Calculated properties

Within r2SCAN meta-GGA, Ba₃Ga₄O₉ (space group P1̄, No. 2) is found to have an ion-clamped dielectric constant (r²SCAN) of 3.23. Within r2SCAN meta-GGA, FeCo₂B(001) surface (space group Pnma, No. 62) is found to have an electron work function of 4.57 eV. Within r2SCAN meta-GGA, Cu₆CdO₈ (space group Fm3̄m, No. 225) is found to have a modulus of rigidity (G) of 44 GPa and a modulus of elasticity of 119 GPa. Within r2SCAN meta-GGA, Cl in an interstitial position (Clᵢ) in Zr₃N (space group R3̄c, No. 167) is found to have a binding energy for single-Cl insertion of 0.93 eV, a relaxation volume Ω_rel of an interstitial chlorine atom of 12.0 Å³ and a difference in total cell magnetic moment (with minus without one interstitial Cl atom) of 0.00 Bohr magnetons. Within HSE06 hybrid DFT, MgAlCrS₄ (space group Imma, No. 74) is found to have a cell volume per atom of 18.8 Å³ per atom. Within r2SCAN meta-GGA, CuGePS (space group Pmn2₁, No. 31) is found to have a modulus of rigidity (G) of 47 GPa and a modulus of elasticity of 119 GPa. Within HSEsol, AgCuHgSiSe₄ (space group I4̄, No. 82) is found to have a calculated minimum direct band gap of 0.91 eV and a density ρ of 6.36 g/cc. Within r2SCANh, ZnIn₇Ga₂₄N₃₂ (space group P4̄3m, No. 215) is found to have a calculated VBM–CBM gap of 0.00 eV. Within r2SCAN+rVV10, Ga₂TeS₂ (space group I4₁md, No. 109) is found to have a ΔH_f of -0.69 eV atom⁻¹. Within r2SCAN+rVV10, Gd(SH)S (space group P2₁/c, No. 14) is found to have a modulus of rigidity (G) of 24 GPa and a modulus of elasticity of 63 GPa. Within HSE06 hybrid DFT, LiFeGeO₄ (space group R3, No. 146) (remark: the magnetic order is undecided) is found to have a maximum local moment m_max of 3.85 Bohr magnetons, a magnetic polarization J of 0.00 T and an energy by which FM order is favored over the best competing order of -5 meV per magnetic atom. Within r2SCAN+rVV10, Sc₃ZrO₆(100) surface (space group P2₁/m, No. 11) is found to have a surface energy per unit area of 1.80 J/m^2. Within r2SCAN meta-GGA, interstitial Mg in Fe3Al2Si3 (space group P-1) (remark: with one Al atom pushed out of its site, with the framework broken) is found to have a binding energy for single-Mg insertion of -3.33 eV. ordered Ge₀.₅Si₀.₅O₂ (space group P3₁21, No. 152) was studied in r2SCAN meta-GGA, where its E_ST (electron) equals 0.34 eV, its depth of the electron polaron state below the conduction band minimum equals 2.70 eV and its electron self-trapping energy at a metal or metalloid site equals 0.34 eV. Within DFT (PBEsol), Al2Ge2O7 (space group C2/c) is found to have a cell volume per atom of 11.6 Å³ per atom. Experiment gives Al2Ge2O7 (C2/c) a volume of 11.39 Å³/atom (diffraction). Within DFT (PBEsol), YCrB4 (space group Pbam) is found to have a compression modulus of 222 GPa. CaBe₂N₂ (space group I4/mcm, No. 140) was studied in a search for hops corrected in HSE06 (with a learned potential, which alone relaxed some or all structures), where its HSE06 migration barrier of interstitial Cu along the lowest-energy path equals 0.877 eV. Ba₂₄Pt₃HfTi₂₀O₇₂ (space group P3m1, No. 156) was studied in HSE06 hybrid DFT, where its calculated band-gap energy (incl. SOC) equals 3.36 eV. ordered Mg₀.₇₅Zn₀.₂₅O (space group P4̄3m, No. 215) was studied in r2SCAN meta-GGA, where its cell volume per atom equals 11.8 Å³ per atom. Within r2SCAN meta-GGA, Cu₃Sn (space group P6₃/mmc, No. 194) is found to have a density ρ of 9.13 g/cc, a decomposition energy ΔE_d (compound minus competing phases) of 25 meV atom⁻¹ and a total density of states (TDOS) at E_F of 0.24 per eV per atom. Experiment gives Cu3Sn (phase not stated) a density of 8.9 g/cm³ (298 K). LaZn₃Ga (space group I4mm, No. 107) was studied in r2SCAN meta-GGA, where its net magnetic moment μ equals 0.00 Bohr magnetons per atom. Nd₃Ni₆Ga₂ (space group Im3̄m, No. 229) was studied in r2SCAN meta-GGA, where its minimum site-exchange energy of two unlike atoms equals 1.00 eV. Within r2SCAN+rVV10, the (010) surface of CsGaS2-mC16 (space group C2/c) is found to have a surface energy per unit area of 0.18 J/m^2. Ta2RhAl3 (space group P63/mmc) was studied in r2SCAN meta-GGA, where its ΔH_f equals -0.63 eV atom⁻¹.